When trigonal Ta<sub>2</sub>WMo<sub>2</sub>C<sub>5</sub> (space group P3m1, #156) is calculated with rSCAN (remark: doubtful: it includes the strain energy of another functional's geometry), the formation energy is -0.26 eV/atom.

When rhombohedral BaHfSb<sub>2</sub> (space group R-3m, #166) is calculated with DFT-LDA, the formation energy is -0.77 eV/atom.

We ran r2SCAN meta-GGA on orthorhombic Ba<sub>6</sub>NaCd<sub>2</sub>In<sub>3</sub> (space group Immm, #71) (+2% equibiaxial strain in (010), other strain components zero) (remark: without LO-TO splitting) and found that its highest zone-center phonon is 117 cm-1.

When rhombohedral NiAuAg<sub>2</sub> (space group R3m, #160) is calculated with AM05, the density of states within about 0.2 eV of the Fermi level is 0.626 states/eV per atom, the mean Fermi velocity is 4.987 10⁵ m/s, the spin polarisation near the Fermi level is -31.11 % and the largest spin moment on one atom is 0.283 μB.

When tetragonal LaGe<sub>2</sub>NbO<sub>8</sub> (space group I-4, #82) is calculated with mBJ, the computed band gap is 3.41 eV.

We ran PBEsol+U on Mg4BeSe2Te3 (space group Imm2) and found that its computed smallest direct gap is 1.874 eV.

We ran PET-OMat-S (machine-learned potential) on AlB2P3 (space group P3m1) (-1.5% uniaxial strain along [0001]) and found that its volume is 14.4 Å³/atom.

We ran PET-OMat-S (machine-learned potential) on cubic TaNbCo<sub>6</sub> (space group Fm-3m, #225) and found that its volume is 12.1 Å³/atom.

When MgGa2SnN4 (space group I-42m) is calculated with r2SCAN meta-GGA (remark: without LO-TO splitting), the highest zone-center phonon is 668 cm-1.

When tetragonal Cs<sub>2</sub>HfBr<sub>5</sub>I (space group I4mm, #107) (uniaxial strain ε = -2% along [110]) is calculated with r2SCAN meta-GGA, the energy relative to the unstrained cell is 0.566 meV/atom and the uniaxial stress, positive in tension is -0.233 GPa.

When monoclinic Ni<sub>3</sub>Cu<sub>2</sub>Ga (space group P2/m, #10) is calculated with r2SCAN meta-GGA, the lattice constant a is 3.678 Å, the lattice constant b is 3.337 Å, the lattice constant c is 5.761 Å, the density is 9.240 g/cm³, the mean distance to the nearest neighbour is 2.459 Å and the mean distance from Ni to its 12 nearest neighbours is 2.513 Å.

We ran DFT (PBEsol) on Hf3BC3 (space group P4/mmm) and found that its resistivity at 300 K is 26.9 μΩ cm.

When trigonal Sr<sub>3</sub>Ti<sub>2</sub>SnO<sub>9</sub> (space group P-3m1, #164) (uniaxial strain ε = -2.4% along [11-20]) is calculated with r2SCAN meta-GGA, the static dielectric constant is 84.8.

We ran DFT-LDA on orthorhombic MgCdZn<sub>3</sub>Se<sub>5</sub> (space group Imm2, #44) and found that its computed band gap is 1.19 eV.

When orthorhombic RbHS (space group Cmcm, #63) (relaxed at 3 GPa from an Ama2 cell) is calculated with r2SCAN meta-GGA, the static dielectric constant is 5.7.

When rhombohedral ZnMoF<sub>6</sub> (space group R-3, #148) is calculated with BEEF-vdW, the volume is 14.1 Å³/atom.

When Mg3Cd2HgTe6 (space group P3m1) is calculated with r2SCAN meta-GGA, the formation energy is -0.75 eV/atom.

We ran optB86b-vdW on Pt5Ga (space group P-62m) and found that its density of states within about 0.2 eV of the Fermi level is 1.061 states/eV per atom.

When chalcopyrite CuBSe2 (space group I-42d) (-4.5% uniaxial strain along [001], other dimensions held) is calculated with CAM-B3LYP, the computed smallest direct gap is 4.959 eV.

Measurements on Al0.75Ga0.25N (alloy, wurtzite, P63mc) find a band gap of 5.25 eV (film, 300 K, deep-UV photoluminescence). We ran DD-RSH-CAM on cubic GaAl<sub>3</sub>N<sub>4</sub> (space group P-43m, #215) and found that its computed smallest direct gap is 5.408 eV.

When orthorhombic RuPt<sub>3</sub> (space group Pmmm, #47) is calculated with PBEsol+SOC, the computed band gap is 0.00 eV.

When tetragonal InGa<sub>2</sub>AlP<sub>4</sub> (space group P-42m, #111) is calculated with DFT (PBEsol), the lowest optical phonon at the zone centre (negative if imaginary) is 77.75 cm⁻¹, the mean electronic relative permittivity is 10.26 and the long-wavelength refractive index (mean over directions) is 3.203.

When triclinic KHgBiBr<sub>3</sub>Cl<sub>3</sub> (space group P1, #1) is calculated with r²SCAN+D4, the electron effective mass is 0.84 m_e.

We ran rVV10 on SnMoS4 (space group Cm) (on the lattice of SnMoSe4) and found that its lowest optical phonon at the zone centre (negative if imaginary) is 59.80 cm⁻¹.

We ran HISS on tetragonal Ti<sub>3</sub>Cu<sub>4</sub> (space group I4/mmm, #139) (uniaxial strain ε = -0.5% along [001]) and found that its computed band gap is 0.00 eV.

When orthorhombic Ti<sub>6</sub>CuRu<sub>2</sub>Zn<sub>3</sub> (space group Cmmm, #65) is calculated with AM05 (remark: doubtful: it includes the strain energy of another functional's geometry), the formation energy is -0.34 eV/atom.

Experiment gives unstrained PtS (P42/mmc) a band gap of 1.4 eV (powder, diffuse reflectance). We ran M11 on cooperite (PtS) (-1.5% (100) biaxial strain) and found that its computed smallest direct gap is 6.549 eV.

When spinel Ni<sub>2</sub>GeO<sub>4</sub> (under an applied pressure of 12 GPa) is calculated with r2SCAN meta-GGA, the volume is 9.4 Å³/atom.

When orthorhombic Cu<sub>3</sub>TaS<sub>2</sub>Te<sub>2</sub> (space group Cmm2, #35) is calculated with PET-OMat-S (machine-learned potential), the bulk modulus is 34 GPa.

When AgCu2 (space group I4/mmm) is calculated with r2SCAN meta-GGA, the density is 9.672 g/cm³, the mean distance to the nearest neighbour is 2.567 Å, the lattice constant a is 2.719 Å, the lattice constant c is 10.91 Å and the mean distance from the Ag site to its 14 nearest neighbours is 2.839 Å.

We ran r2SCAN meta-GGA on tetragonal Ga<sub>2</sub>SiS (space group I-42d, #122) (remark: doubtful) and found that its hole mass (harmonic mean over directions) is 0.607 m_e.

We ran PET-OMat-S (machine-learned potential) on In3Ga2AlN6 (space group Pmm2) (remark: without LO-TO splitting) and found that its highest zone-center phonon is 660 cm-1.